First-principles data

With PET-OMat-S (machine-learned potential), we obtain for LiLaVAs2 (Pmmm, No. 47) a bulk modulus K of 69 GPa. Calculations on Fe2Co2PtNi3 (P4mm, No. 99) with EAM (force field) yield a bulk modulus K of 171 GPa. With PBEsol, we obtain for BaSrZr2O6 (Amm2, No. 38) a bulk modulus K of 149 GPa. With MACE-MPA-0 (machine-learned potential), we obtain for Co2NiAg2CuAl6 (Pmm2, No. 25) a bulk modulus K of 131 GPa. Calculations on cubic diamond (C) with GFN1-xTB (tight binding) yield a bulk modulus K of 530 GPa. Experiment gives it a bulk modulus of 420 GPa (diamond, single crystal). Calculations on PdPt3Si4 (I4mm, No. 107) with MACE-MPA-0 (machine-learned potential) yield a bulk modulus K of 183 GPa. With PET-OMAD-S (machine-learned potential), we obtain for Na2O (Pn-3m, No. 224) (remark: doubtful: the cell is unstable against strain in DFT) a bulk modulus K of 34 GPa. As measured, Na2O (Fm-3m) has a bulk modulus of 55.6 GPa (synchrotron powder X-ray diffraction in a diamond anvil cell). With MACE-MPA-0 (machine-learned potential), we obtain for VTiN2 (P-3m1, No. 164) a bulk modulus K of 299 GPa. Calculations on NaLiTaNbO6 (R3, No. 146) with SevenNet-l3i5 (machine-learned potential) yield a bulk modulus K of 89 GPa. With PBEsol, we obtain for ZnTe (F-43m) a bulk modulus K of 51 GPa. Measurements on it find a bulk modulus of 51 GPa. With PET-OMat-S (machine-learned potential), we obtain for CoPd2Ni (P2/m, No. 10) a bulk modulus K of 165 GPa. Calculations on AlHf2NbO8 (Cmm2, No. 35) with PET-OMat-S (machine-learned potential) yield a bulk modulus K of 198 GPa. With MACE-MPA-0 (machine-learned potential), we obtain for NbMoN2 (Pmm2, No. 25) a bulk modulus K of 393 GPa. Calculations on GaAlPSb (P3m1, No. 156) with PBE yield a bulk modulus K of 60 GPa. Calculations on B20 RuSi with r²SCAN yield a bulk modulus K of 222 GPa. With PBE+D3(BJ), we obtain for FeOCl-type ZrNBr a bulk modulus K of 40 GPa. With PBE, we obtain for CdZnSSe (P3m1) a bulk modulus K of 52 GPa. Calculations on AgCuAl2S4 (I-4, No. 82) with MACE-MPA-0 (machine-learned potential) yield a bulk modulus K of 67 GPa. Calculations on HgCd3S3Se (P3m1, No. 156) with PET-OMat-S+D3(BJ) (machine-learned potential) yield a bulk modulus K of 55 GPa. Calculations on TaVO4 (P-421m) with MACE-MPA-0 (machine-learned potential) yield a bulk modulus K of 199 GPa. Calculations on Ga2Al3As5 (R3m) with PET-OMAD-S (machine-learned potential) yield a bulk modulus K of 66 GPa. Calculations on BaTi2SnO6 (Fm-3m, No. 225) with SevenNet-0 (machine-learned potential) yield a bulk modulus K of 163 GPa. Calculations on ZrSiN2 (P4/mmm, No. 123) with PBE yield a bulk modulus K of 190 GPa. With RPBE, we obtain for osbornite (TiN) a bulk modulus K of 265 GPa. As measured, TiN (Fm-3m) has a bulk modulus of 325 GPa (cubic). With SevenNet-0 (machine-learned potential), we obtain for Cd3Ga2O6 (R3m, No. 160) a bulk modulus K of 117 GPa. Calculations on MgCd2ZnSe4 (R3m, No. 160) with SevenNet-0 (machine-learned potential) yield a bulk modulus K of 47 GPa. With PET-MAD-S 1.6+D3(BJ) (machine-learned potential), we obtain for HfPtS4 (P2/m, No. 10) a bulk modulus K of 40 GPa. Calculations on NbW3Se8 (P-6m2, No. 187) with GFN1-xTB (tight binding) yield a bulk modulus K of 54 GPa. Calculations on 1T-VCl2 with PET-OMat-S+D3(BJ) (machine-learned potential) (remark: not the ground state) yield a bulk modulus K of 19 GPa. When VCl2 (P-3m1) is measured, the bulk modulus is 22.5 GPa. With PET-OMat-S (machine-learned potential), we obtain for SiSe2 (I-42d, No. 122) (on the lattice of GeSe2) a bulk modulus K of 13 GPa. With PET-MAD-S 1.6 (machine-learned potential), we obtain for Cu2Ga3Al3 (P-4m2, No. 115) a bulk modulus K of 89 GPa. Calculations on Al3PAs2 (P3m1, No. 156) with GFN1-xTB (tight binding) yield a bulk modulus K of 68 GPa.